* ZnSnSb2 (I-42d), S substituting for Sb, 1 in 16: MACE-MPA-0 (machine-learned potential) substitution energy -0.4 eV
* W<sub>2</sub>MoN<sub>3</sub> (P-6m2, #187), N-site O (next to 6 W), 1-in-12 doping, with +2% equibiaxial strain parallel to (0001): DFT-PBEsol a-axis length 2.901 Å, cell parameter along the c axis 8.532 Å, ⟨d⟩ from the doped site to its 6 NNs 2.277 Å, volumetric strain based on volume per atom 0.718 %
* LaRu2As2 (I4/mmm), (100) surface, 4.2 Å film: DFT-PBE average DOS within approximately ±0.2 eV of the Fermi level 0.937 states/eV per atom
* zinc telluride, (110) surface plane, 10.9 Å thick layer: PBE+D3(BJ) IP 5.1 eV; vs experimental value: ionisation energy = 5.76 eV ((110) face)
* alpha-cristobalite silica (P4<sub>1</sub>2<sub>1</sub>2, #92), (100) surface plane, 7.6 Å thick layer: DFT-PBEsol surface energy per unit area 0.5 J m-2; vs experimental value: SiO2 (phase not stated): mean surface energy = 0.287 J/m² (surface free energy in vacuo)
* half-Heusler hafnium nickel tin (F-43m, #216), Sn-site Al, 1 out of 8: RPBE (remark: doubtful: it includes the strain energy of another functional's geometry) substitution energy 0.5 eV
* NiNbO<sub>4</sub> (P2/c, #13), (010) surface plane, 10.9 Å thick layer: DFT-r2SCAN surface energy per unit area 1.3 J m-2
* PbSiGe<sub>2</sub> (R3m, #160), (11-20) surface plane, 4.2 Å thick layer: DFT-PBEsol CBM depth below vacuum 4.4 eV
* CsLiBr<sub>2</sub> (P4/nmm, #129), (100) surface plane, 15.7 Å thick layer: DFT-PBE average nearest-neighbor distance ⟨d<sub>NN</sub>⟩ 2.819 Å, extent of the slab's atomic coordinates along the surface normal 13.36 Å, minimum distance between any two atoms 2.444 Å
* magnesium oxide, Mg-site Cu, 1 out of 16: DFT-HSE06 calculated maximum gap around the Fermi energy 3.276 eV, calculated highest occupied to lowest unoccupied eigenvalue gap 1.430 eV, total spin moment per cell 1 μ_B, maximum site-projected spin moment 0.708 μ_B; vs experimental value: undoped MgO (rocksalt, Fm-3m): band gap = 7.5 eV (approximate value)
* Cd10SeSTe8 (Cm): DFT-PBE average volume per atom 34 Å3/atom
* tungstenite (tungsten disulfide) (P6<sub>3</sub>/mmc, #194), neutral W vacancy, 24-site supercell, μ_W at the W-rich limit: revTPSS (remark: doubtful: it includes the strain energy of another functional's geometry) ΔE<sub>f</sub> 6.5 eV
* MgAg2 (Immm): DFT-r2SCAN calculated band-gap energy 0.0 eV
* AlCu2InO4 (P-3m1): PET-MAD-S 1.6 (machine-learned potential) average volume per atom 12 Å3/atom
* α-tungsten monoboride: PET-OMat-S (machine-learned potential) average volume per atom 11 Å3/atom; vs experimental value: volume = 10.27 Å³/atom (diffraction)
* Ba<sub>4</sub>Zr<sub>2</sub>HfTiO<sub>12</sub> (I4mm, #107), O-site N (site 5 of 5), 8.33% N-doped: mBJ calculated highest occupied to lowest unoccupied eigenvalue gap 2.434 eV